Calculations on RbAuI₃ (C2/m, no. 12) with PBE0 yield a calculated electronic band gap of 2.2 eV. Experiment gives it a band gap of 1.11 eV (distorted double perovskite, monoclinic, powder absorption spectroscopy). With B3LYP, we obtain for MgO (Fm3̄m, no. 225) a calculated minimum direct band gap of 6.91 eV. Measurements on it find a band gap of 7.77 eV. With vdW-DF2, we obtain for orthorhombic FeTe₂ a V/N of 24 Å³ per atom. As measured, it has a volume of 21.44 Å³/atom (diffraction). With r2SCAN+D4, we obtain for berthierite (FeSb₂S₄) a V/N of 22 Å³ per atom. In experiments on FeSb2S4 (Pnma), the volume is 21.77 Å³/atom (diffraction).